Computed values

Task: estimate the r2SCAN result for Ac3Ru4Ge13 in Pm-3n.
Answer: density 8.39 g/cm³, cohesive energy 4.66 eV/atom and states at Fermi level 0.475 per eV per atom

Q: What does r2SCAN give for tetragonal yttrium scandium silicide Y4ScSi3 in No. 140?
A: The mean energy of a set of vacancies is 1.71 eV.

Task: estimate the r2SCAN+rVV10 result for the (10-12) trigonal Ge2NbF9 surface in No. 165.
Answer: surface energy 0.1 J/m2

Task: estimate the HSE06+D3 result for rhombohedral SrLaPTe in No. 160.
Answer: computed band gap 1.3 eV

Q: What does HSE06 give for NaCa12Sn4SbTe18 in Cm?
A: The computed band gap is 0.5 eV.

Q: What does r2SCAN give for ThRu2Si2 in I4/mmm?
A: The spin polarisation of the current, negative for the minority spin is 0.00 %, the lowest plasma frequency of any direction is 3.59 eV, the highest plasma frequency of any direction is 5.92 eV, the resistivity times mean free path is 14.3 10⁻¹⁶ Ω m², the resistivity times mean free path, along the best axis is 9.0 10⁻¹⁶ Ω m² and the resistivity times mean free path, along the worst axis is 20.2 10⁻¹⁶ Ω m².

Task: estimate the r2SCAN result for tetragonal Ta-Rh compound TaRh in No. 123.
Answer: net moment 0.0 μB/atom

Q: What does an estimate of Ce³⁺'s light (r2SCAN+U ΔSCF and a learned potential's force constants, scaled to measurement) give for NaBa4Lu3H6O6 in P21/c?
A: The estimated energy of Ce³⁺'s 5d-4f emission is 0.93 eV.

Q: What does r2SCAN+rVV10 give for PbCdI4 in Pnma?
A: The density is 5.43 g/cm³, the energy above competing phases is 44 meV/atom and the cohesive energy is 2.38 eV/atom.

Task: estimate the r2SCAN+U result for monoclinic beryllium vanadium oxide BeV2O4 in No. 14.
Answer: volume 9 Å³/atom

Task: estimate the r2SCAN result for a neutral O vacancy in HfAs2O7 in P21/c.
Answer: change of the net moment by a vacancy 0.00 μB

Q: What does r2SCAN+rVV10 give for trigonal tin vanadium iodide SnV2I6 in No. 164 (remark: the magnetic order is undecided)?
A: The largest atomic moment is 2.71 μB, the magnetisation is 0.22 T and the lead of parallel spins over the best other order is 0.0 meV per magnetic atom.

Task: estimate the r2SCAN result for trigonal indium chromium telluride InCr6Te8 in No. 164.
Answer: computed band gap 0.0 eV

Task: estimate the r2SCAN result for the (131) orthorhombic zirconium antimonide Zr3Sb surface in No. 63.
Answer: work function 4.0 eV

Q: What does r2SCAN give for hexagonal hafnium vanadium silicide Hf3V2Si3 in No. 193?
A: The bulk modulus is 152 GPa.

Q: What does r2SCAN give for monoclinic cesium uranium vanadium oxide CsUVO6 in No. 14?
A: The volume is 18 Å³/atom.
Experiment gives it a volume of 17.35 Å³/atom (diffraction).

Task: estimate the GW (G₀W₀@r2SCAN) result for monoclinic Hg2SO4 in No. 13.
Answer: computed band gap 4.0 eV

Task: estimate the r2SCAN, against HSE06's band edges result for the O vacancy (V_O) in monoclinic scandium aluminum oxide ScAlO3 in No. 12.
Answer: O vacancy's donor level below the conduction-band bottom 2.68 eV

Q: What does r2SCAN+U give for trigonal nickel oxide Ni8O9 in No. 162?
A: The density is 6.36 g/cm³, the energy above competing phases is 75 meV/atom and the states at Fermi level is 0.36 per eV per atom.

Task: estimate the r2SCAN result for the (110) tetragonal Mn-Co compound MnCo8 surface in No. 139.
Answer: surface energy 2.3 J/m2

Q: What does r2SCAN give for NaRh2Au2In7 in Cmm2?
A: The bulk modulus is 74 GPa.

Q: What does r2SCAN give for ScTi3Sn7SbO16 in C2/m?
A: The shear modulus is 22 GPa and the Young's modulus is 60 GPa.

Q: What does r2SCAN give for tetragonal magnesium copper silicide MgCu2Si2 in No. 139?
A: The density is 4.63 g/cm³, the cohesive energy is 3.85 eV/atom and the states at Fermi level is 0.32 per eV per atom.

Q: What does r2SCAN give for cubic molybdenum oxide MoO3 in No. 198?
A: The density is 4.66 g/cm³, the energy above competing phases is 70 meV/atom and the cohesive energy is 5.54 eV/atom.
Experiment gives MoO3 (orthorhombic, Pnma) a density of 4.69 g/cm³ and a cohesive energy of 2136 kJ/mol, or 5.535 eV per atom (atomization energy at 0 K).